First-principles data

1. palladium arsenide PdAs3 in Im-3, no. 204: anisotropic Eliashberg theory in r2SCAN anisotropic Eliashberg Tc with the r2SCAN functional (incl. SOC correction, if any) 4.5 K
2. NdSiS3 in P2_1/c, no. 14: r2SCAN+rVV10 V/N 22.2 Å³/atom
3. InVO4-III: HSE06 electronic contribution to the dielectric constant 3.64, lowest optical phonon frequency at Γ 110 cm^-1, highest zone-centre vibrational frequency including the LO shift 1048 cm^-1
4. sylvanite (AgAuTe4): r2SCAN+rVV10 V/N 28.4 Å³/atom [experiment: volume = 27.81 Å³/atom (diffraction)]
5. scandium titanium nitride ScTi2N3 in P-3m1, no. 164, element: N, hole: half: r2SCAN, with half a hole N K-edge first inflection point (half core hole) 397.4 eV, N K-edge first peak position (half core hole) 399.0 eV, half-core-hole N K-edge XANES first-peak cross-section 1.459 Mb, photon energy of the strongest N K-edge X-ray absorption peak with half a 1s electron removed 399.0 eV
6. strontium nickel phosphide SrNi5P2 in Immm, no. 71: r2SCAN incompressibility 123 GPa
7. potassium iron oxide K4Fe2O5 in P2_1/c, no. 14: r2SCAN with the gap of HSE06, with independent particles extinction coefficient κ of the film at a wavelength of 248 nm 0.36, n_film(248 nm) 2.34
8. TiWB2 in Pmc21: r2SCAN total magnetic moment per atom 0.00 μB per atom
9. Pd-In-Al compound Pd2InAl in P4/mmm, no. 123, (102) face: r2SCAN work function Φ 4.64 eV
10. YSb3Te6 in R3m, no. 160: r2SCAN+rVV10 E_form -0.50 eV atom⁻¹
11. lithium nickel fluoride Li2NiF4 in Imma, no. 74, (101) face: r2SCAN+U (remark: may be polar) surface energy σ 1.00 J/m^2
12. perovskite HoScO3: r2SCAN incompressibility 182 GPa
13. α-K2CO3: DD-r2SCANH theoretical bandgap energy 8.10 eV
14. TlSbO3 in R-3, no. 148, temperature: 300, carriers: holes, doping: 19: r2SCAN's bands with HSE06's correction to the gap (with spin-orbit coupling) theoretical Eg^SOC 3.16 eV
15. CaRhP in P213, (100) surface: r2SCAN work function Φ 3.63 eV
16. magnesium cadmium zinc sulfide Mg2CdZn2S5 in I-4m2, no. 119, (101) face: r2SCAN+rVV10 surface energy σ 0.78 J/m^2
17. L10 TiGa: r2SCAN E_form -0.53 eV atom⁻¹
18. zirconium silicide Zr3Si2 in P4/mbm, no. 127: G₀W₀@r2SCAN quasiparticle band narrowing at the Fermi energy (G₀W₀ on top of r²SCAN) 3 %, occupied band width W_occ (G0W0 starting from r²SCAN) 5.21 eV, G0W0 quasiparticle weight at the Fermi level (r2SCAN starting point) 0.71
19. Nb3WSe2S6 in Imm2, no. 44: r2SCAN, for the best-conducting or the mean polarisation lowest plasmon energy (best-conducting or mean polarization) 0.97 eV
20. InAsO3 in R3m, no. 160: r2SCAN+rVV10 V/N 15.4 Å³/atom
21. cadmium beryllium telluride CdBe4Te5 in I-4m2, no. 119: r2SCAN+rVV10 modulus of rigidity (G) 32 GPa, Young's modulus of elasticity 81 GPa
22. titanium tantalum selenide TiTaSe4 in P2/m, no. 10: r2SCAN+D4 energy of exfoliation 18.0 meV/Å^2
23. Zn4OS3 in P-43m, no. 215, (221) face: r2SCAN surface energy σ 0.70 J/m^2
24. Ta-W compound Ta5W in C2/m, no. 12, (101) face: r2SCAN+rVV10 surface energy σ 3.03 J/m^2
25. silver antimonide AgSb3 in R-3m, no. 166: r2SCAN+rVV10 E_form 0.11 eV atom⁻¹
26. scandium uranium oxide Sc2UO6 in P4_2/mnm, no. 136: HSE06 total magnetic moment per atom 0.00 μB per atom
27. PbBrCl in Pnma, no. 62: phonons at Γ and the response to a field (r2SCAN+rVV10) static dielectric constant εs (AMSET input) 45.9, effective PO phonon energy ħω_PO 19 meV
28. Sr-Zn compound Sr3Zn2 in Cmmm, no. 65: r2SCAN E_form -0.15 eV atom⁻¹
29. Hg(CN)2 in I-42d, no. 122: r2SCAN+rVV10 E_form 0.57 eV atom⁻¹ [experiment: formation enthalpy = 62.8 kcal/mol (298 K)]
30. fluorite CdF2 in Fm-3m, no. 225, (111) face: r2SCAN ionization potential (IP) 8.61 eV [experiment: CdF2 (Fm-3m): ionisation energy = 11.7 eV (photoemission threshold, UPS)]
31. Dy3AlS6 in Cmc21: HSE06+D3 (remark: 4f moments left out) total magnetic moment per atom 0.00 μB per atom
32. Nd3Rh3Si in Cmcm, (021) surface: r2SCAN (remark: perhaps lowered by a distortion) surface energy σ 1.08 J/m^2